We ran HSE on CaAg3Ga2 (Cmmm, No. 65) and found that its atomic volume is 20 Å³/atom.
We ran PET-OMat-S (machine-learned potential) on SrMg5 (P6/mmm, No. 191) and found that its atomic volume is 28 Å³/atom.
We ran PET-OMAD-S (machine-learned potential) on kesterite Cu2ZnSnSe4 (-2% uniaxial strain along [001]) and found that its atomic volume is 23 Å³/atom. Experimentally, unstrained Cu2ZnSnSe4 (I-42m) has a volume of 22.93 Å³/atom (diffraction).
We ran SevenNet-0 (machine-learned potential) on Na2LiGaF6 (Fm-3m, No. 225) and found that its atomic volume is 12 Å³/atom.
We ran HSE on zinc blende MgSe (F-43m, No. 216) (+0.75% biaxial strain in the (111) plane) and found that its atomic volume is 26 Å³/atom.
We ran HSE on Cu2GaBiO6 (R3, No. 146) and found that its atomic volume is 11 Å³/atom.
We ran HSEsol on PtTe5 (P2/m) and found that its atomic volume is 28 Å³/atom.
When PbGe (P63mc, No. 186) is calculated with TM (remark: doubtful: the cell isn't fully relaxed), the atomic volume is 31 Å³/atom.
When α-Sn (Fd-3m, No. 227) is calculated with LAK, the atomic volume is 38 Å³/atom. In the lab, Sn (Fd-3m) shows a volume of 34.19 Å³/atom (diffraction).
When BaIrGe (P4/nmm, No. 129) (+1.5% biaxial strain in the (001) plane) is calculated with GGA-PBEsol, the atomic volume is 26 Å³/atom.
We ran r2SCAN+D3(BJ) on AsSeCl (P3m1) and found that its atomic volume is 24 Å³/atom.
We ran r²SCAN on Mg4Ga4P3N (I4mm) and found that its atomic volume is 18 Å³/atom.